At the PBEsol level, ordered Mg0.75Cd0.125Zn0.125 (No. 139) shows a phonon-limited resistivity at 300 K of 5.2 μΩ cm.
At the SevenNet-l3i5 (machine-learned potential) level, Mo4Nb2W (No. 160) shows a lowest optical phonon at the zone centre (negative if imaginary) of 106.4 cm⁻¹.
According to PBEsol, BiBr3Cl3Li2Rb (No. 1) has a bulk modulus of 13 GPa.
At the PBEsol level, AgIIn2S3 (No. 8) (remark: doubtful) shows a hole mass (harmonic mean over directions) of 0.355 m_e.
According to PBEsol, BaCu2As2 (P4/nmm) has a density of 7.186 g/cm³, a mean distance to the nearest neighbour of 2.666 Å, a lattice constant a of 4.378 Å, a lattice constant c of 9.990 Å and a mean distance from the As site to its first shell of neighbours of 2.514 Å.
According to MACE-MPA-0 (machine-learned potential), AlSb6Y5 (No. 146) has a lowest optical phonon at the zone centre (negative if imaginary) of 42.11 cm⁻¹.
At the HSE06 level, CaF6VZn (No. 149) (remark: without LO-TO splitting) shows a highest zone-center phonon frequency of 443 cm-1.
At the WC level, GeIKO6 (No. 149) (remark: without LO-TO splitting) shows a highest zone-center phonon frequency of 660 cm-1.
According to r²SCAN, Sc2WB6 (P6/mmm) has a density of 6.708 g/cm³, a mean distance to the nearest neighbour of 1.993 Å, a lattice constant a of 5.346 Å, a lattice constant c of 3.387 Å and a mean distance from the W site to its 12 nearest neighbours of 2.443 Å.
According to OFR2, NbPdWZr (No. 71) (+1% uniaxial deformation along [010]) has a calculated band gap of 0.00 eV.
At the rSCAN level, CaLaPd (No. 107) shows a volume of 29.9 Å³/atom.
According to r²SCAN, Cl5Rb2STa (No. 107) has a lowest optical phonon at the zone centre (negative if imaginary) of 17.85 cm⁻¹, a mean electronic relative permittivity of 3.094, a long-wavelength refractive index (mean over directions) of 1.759 and a birefringence (extraordinary less ordinary index) of 0.065.
According to SevenNet-l3i5 (machine-learned potential), Hf4ZnSnN2 (P-6m2) has an elastic constant C44 of 61.27 GPa, a Poisson's ratio (Hill average) of 0.331, a longitudinal speed of sound in a polycrystal of 4.332 km/s, a transverse speed of sound in a polycrystal of 2.176 km/s and an elastic Debye temperature of 288.1 K.
According to PBEsol, Cu3KSSe (No. 156) has a hole mass (harmonic mean over directions) of 0.552 m_e, a shear modulus (Hill average) of 11.75 GPa, a Young's modulus (Hill average) of 29.38 GPa, an elastic constant C11 of 47.12 GPa and an elastic constant C12 of 15.66 GPa.
At the PBEsol level, BaAgO2 (Cmmm) shows a density of states within about 0.4 eV of the Fermi level of 0.222 states/eV per atom and a highest zone-centre vibration of the computed cell of 490.4 cm⁻¹.
According to OFR2, NaO3 (No. 4) (+0.5% uniaxial deformation along [001]) has a calculated band gap of 0.00 eV.
According to r²SCAN, rutile GeO2 (P42/mnm) (-2% uniaxial strain along [110]) has an energy relative to the unstrained cell of 5.622 meV/atom and a uniaxial stress, positive in tension of -9.913 GPa.
According to PBEsol, RbMg4As3 (P4/mmm) (remark: without LO-TO splitting) has a highest zone-center phonon frequency of 309 cm-1.
At the PBEsol level, Li3NaS4Sr2 (No. 8) shows a transverse speed of sound in a polycrystal of 3.154 km/s and an elastic Debye temperature of 377.2 K.
At the HSE06 level, AgBaCl6 (No. 166) shows a density of states within about 0.2 eV of the Fermi level of 0.244 states/eV per atom.
At the PBEsol level, AlAsGa3Sb3 (No. 25) shows a bulk modulus of 56 GPa.
At the rSCAN level, Ni2PdSn (No. 63) shows a density of states within about 0.2 eV of the Fermi level of 0.484 states/eV per atom.
In experiments on Si0.5Ge0.5 (diamond-type random alloy, Fd-3m), the highest zone-centre phonon is 490 cm⁻¹ (film, 300 K, Raman scattering). According to r²SCAN, ordered Si0.5Ge0.5 (No. 38) (+1.5% shear, axes [100] and [001]) (remark: without LO-TO splitting) has a highest zone-center phonon frequency of 480 cm-1.
According to HSE06, Cd2Li2Rb2S3Se (No. 5) has a calculated band gap of 2.86 eV.